DFT results

| formula | space group | system | measured | method | remark | result |
|---|---|---|---|---|---|---|
| HfZrCo2Zn | Imm2 | - | - | r2SCAN | - | formation energy -0.3 eV/atom |
| CaSiTeO6 | P-6c2 | +1.5% strain applied along the [0001] axis | - | r2SCAN | - | energy relative to the unstrained cell 1.273 meV/atom; uniaxial stress, positive in tension 2.271 GPa |
| Ti3GeO8 | P-4m2 | - | - | r2SCAN | - | formation energy -2.9 eV/atom |
| SiGeO4 | P1 | 2 GPa | - | HSE06 | without LO-TO splitting | highest zone-center phonon 1131 cm-1 |
| Ag2HgGeS4 | I-42m | - | - | PBEsol | - | volume 22 Å³/atom |
| Ca2AuCu | Amm2 | - | - | PBEsol | without LO-TO splitting | highest zone-center phonon 200 cm-1 |
| Zn6S2TeSe3 | P1 | +1.5% strain along the [001] axis, no transverse cell relaxation | - | r2SCAN | - | energy relative to the unstrained cell 1.728 meV/atom; uniaxial stress, positive in tension 1.649 GPa |
| LaRhPt | Imma | - | - | HSE06 | - | density of states within about 0.2 eV of the Fermi level 0.558 states/eV per atom |
| V4C2SSe | P-6m2 | - | - | PBEsol | - | formation energy -0.8 eV/atom |
| InGa3NP2As | Pmm2 | - | - | PBEsol | - | volume 19 Å³/atom |
| half-Heusler HfPdSn | - | 1 GPa | HfPdSn (F-43m) at ambient pressure: volume = 20.83 Å³/atom (diffraction) | r2SCAN | - | volume 21 Å³/atom |
| Ga3BNAs3 | Amm2 | - | - | PET-MAD-S 1.6 (machine-learned potential) | - | shear modulus (Hill average) 61.59 GPa; Young's modulus (Hill average) 151.8 GPa; Poisson's ratio (Hill average) 0.232; Vickers hardness (empirical estimate) 9.301 GPa; longitudinal speed of sound in a polycrystal 5.659 km/s; transverse speed of sound in a polycrystal 3.343 km/s |
| Al3P2As | Imm2 | - | - | PBEsol | without LO-TO splitting | highest zone-center phonon 432 cm-1 |
| Ge2SeTe | R3m | - | - | rVV10 | without LO-TO splitting | highest zone-center phonon 199 cm-1 |
| ZnAgAl2 | P4/mmm | - | - | SCAN | doubtful | mean Fermi velocity 11.14 10⁵ m/s |
| Sc3InB4 | Pmmm | - | - | vdW-DF-cx | - | density of states within about 0.2 eV of the Fermi level 0.385 states/eV per atom |
| BaAg2Se2 | I4_1/amd | - | - | r2SCAN | - | volume 30 Å³/atom |
| Rb2NiBr5 | I4mm | - | - | r2SCAN | - | lowest optical phonon at the zone centre (negative if imaginary) 29.10 cm⁻¹ |
| ZrSnSe4 | C2/m | - | - | r²SCAN+rVV10 | - | calculated band gap 0.0 eV |
| CaNiPt2Al2 | Cmmm | - | - | HSE06 | - | formation energy -1.0 eV/atom |
| Cd3SnS3Te | R3m | - | - | TASK | - | calculated smallest direct gap 2.650 eV |
| KBaSc2O6 | P4/mmm | - | - | PBEsol | - | density 4.240 g/cm³; mean distance to the nearest neighbour 2.227 Å; lattice constant a 4.133 Å; lattice constant c 8.307 Å; mean distance from the Sc site to its 6 nearest neighbours 2.075 Å |
| BaCdF4 | Cmcm | - | - | HSE06+BSE | - | binding energy of the lowest direct exciton 1.204 eV; energy of the lowest bright exciton 4.589 eV; refractive index at 589 nm with excitons 1.577 |
| NiGeO3 | R3c | on the lattice of NiSnO3 | - | r2SCAN | without LO-TO splitting | highest zone-center phonon 605 cm-1 |
| ScGaAl2N4 | Cmmm | - | - | HLE17 | - | hole mass (harmonic mean over directions) 0.658 m_e |
| MnCoNi3 | Cm | - | - | r²SCAN+rVV10 | - | magnetic moment 1.5 μB/atom |
| ThSi2-type YSi2 | - | +3% strain along the [100] axis, no transverse cell relaxation | - | PBEsol | without LO-TO splitting | highest zone-center phonon 417 cm-1 |
| La2IrTe | R-3m | - | - | PBEsol | - | elastic Debye temperature 205.4 K |
| Mg3Sr | Fm-3m | - | - | HSE06 | - | density of states within about 0.2 eV of the Fermi level 0.512 states/eV per atom; mean Fermi velocity 6.861 10⁵ m/s |
| Fe6AlGe | P4/mmm | - | - | PBEsol | - | elastic constant C13 176.0 GPa; elastic constant C33 249.6 GPa; elastic constant C44 135.8 GPa; largest spin moment on one atom 2.317 μB; Poisson's ratio (Hill average) 0.325; longitudinal speed of sound in a polycrystal 6.277 km/s |
| MoN2 | P6_3/mmc | -2.4% strain applied along the [11-20] axis | - | r2SCAN | - | lattice constant a 2.914 Å; lattice constant c 7.751 Å; density 7.341 g/cm³; mean distance to the nearest neighbour 1.611 Å; shortest distance from N to its first shell of neighbours 1.379 Å; longest distance from N to its first shell of neighbours 1.379 Å |
| Sr2LaTaSe6 | R-3 | - | - | r²SCAN+D3(BJ)-ATM | - | hole mass (harmonic mean over directions) 0.373 m_e |